Simulation summary

TiTaC2 [P4/mmm] / PET-OMat-S (machine-learned potential) / energy of formation -0.82 eV per atom
monoclinic ordered MgGe0.5Sn0.5N2 [Pc, monoclinic] / PBE+D3(BJ) / volume 13.0 Å³ per atom
stannite Cu2CdSnSe4 [I-42m], +0.5% biaxial strain in the (001) plane / PET-MAD-S 1.6 (machine-learned potential) / volume 24.7 Å³ per atom [experiment: unstrained Cu2CdSnSe4 (I-42m): volume 24.26 Å³/atom (diffraction)]
sigma-nickel(II) pyrophosphate / PET-OMat-S (machine-learned potential) (remark: not the ground state) / volume 10.7 Å³ per atom [experiment: volume 10.71 Å³/atom (diffraction)]